Calculated properties

| crystal | space group | experiment | method | formation energy [eV atom⁻¹] |
|---|---|---|---|---|
| tetragonal titanium vanadium carbide TiV2C | P4/nmm, no. 129 | - | PBEsol | -0.4 |
| monoclinic barium strontium oxide BaSr4O5 | C2/m, no. 12 | - | PBE0 | -2.7 |
| cubic antimony sesquioxide | - | formation enthalpy = -715.9 kJ/mol (298 K, Kubaschewski thermochemical tables) | r²SCANh | -1.4 |
| Tl2CeSe3 | P21/m | - | r²SCAN+rVV10 | -1.2 |
| monoclinic bismuth cadmium selenide Bi4CdSe7 | C2/m, no. 12 | - | r²SCAN+rVV10 | -0.5 |
| trigonal LiSb4Te7 | P-3m1, no. 164 | - | optB86b-vdW | -0.2 |
| cubic intermetallic ScZr3 | Pm-3m, no. 221 | - | PBEsol | 0.0 |
| orthorhombic mercury cadmium selenide Hg2CdSe3 | Imm2, no. 44 | - | r²SCAN+rVV10 | -0.4 |
| monoclinic silver magnesium gallium selenide AgMgGaSe3 | Cc, no. 9 | - | r²SCAN+rVV10 | -0.8 |
| rhombohedral lanthanum cobaltate | - | formation enthalpy = -1232 kJ/mol (powder, 298.15 K, acid solution calorimetry) | r2SCAN | -2.5 |
| monoclinic Pb2TiO9As2 | C2/c, no. 15 | - | HSE06 | -1.7 |
| C40 tungsten silicide | - | WSi2 (I4/mmm): formation enthalpy = -22.2 kcal/mol (298 K, listed as formation energy) | r2SCAN | -0.2 |